Computed values

Crystal & Space group & Theory & Volume [Å³/atom] & experiment \\
\hline
CuPdSn$_2$ & #11 & DFT (r2SCAN) & 19 & - \\
LiAlH$_4$ (lithium aluminum hydride) & #88 & r2SCAN+rVV10 & 9 & LiAlH4 (P21/c): volume 11.47 Å³/atom (diffraction) \\
Rb3Pr3ZrS8 & R-3m & r2SCAN+rVV10 & 30 & - \\
Cl$_5$CsHg$_2$ & #11 & r2SCAN+rVV10 & 29 & - \\
Au$_6$HfZr$_2$ & #12 & DFT (r2SCAN) & 19 & - \\
AuCuPd$_2$ & #160 & DFT (r2SCAN) & 15 & - \\
Mn$_2$Na$_3$Te$_6$Zr & #12 & r2SCAN+rVV10 & 28 & - \\
MoPt2Ge3 & Pmc21 & DFT (r2SCAN) & 16 & - \\
Au$_6$CuMn$_2$ & #136 & DFT (r2SCAN) & 16 & - \\
C$_{13}$H$_{22}$O & #2 & r2SCAN+rVV10 & 8 & - \\
CuLaPt$_2$ & #166 & DFT (r2SCAN) & 20 & - \\
HgI2Cl & P1 & r2SCAN+rVV10 & 36 & - \\
K2EuBr4 & Pbam & r2SCAN+rVV10 & 35 & - \\
Cs$_3$F$_7$Mn & #127 & r2SCAN+U & 20 & volume 19.84 Å³/atom (diffraction) \\
LaPd & #62 & DFT (r2SCAN) & 26 & - \\
GeLaPt$_3$ & #107 & DFT (r2SCAN) & 19 & - \\
PdRhSn$_2$Sr & #119 & DFT (r2SCAN) & 23 & - \\
Cl$_2$CuFRb & #140 & r2SCAN+U & 22 & - \\
C$_3$H$_3$LiMnO$_6$ & #198 & r2SCAN+U+rVV10 & 12 & - \\
FeNi6Au & P4/mmm & DFT (r2SCAN) & 12 & - \\
C$_{10}$H$_{11}$BrClNO$_3$ & #4 & r2SCAN+rVV10 & 10 & - \\
C$_{11}$H$_{12}$ClN & #4 & r2SCAN+rVV10 & 9 & - \\
Ga$_2$MgNi$_2$ & #127 & DFT (r2SCAN) & 13 & - \\
beta-plutonium sesquioxide & - & r2SCAN+U & 15 & volume 15.21 Å³/atom (diffraction) \\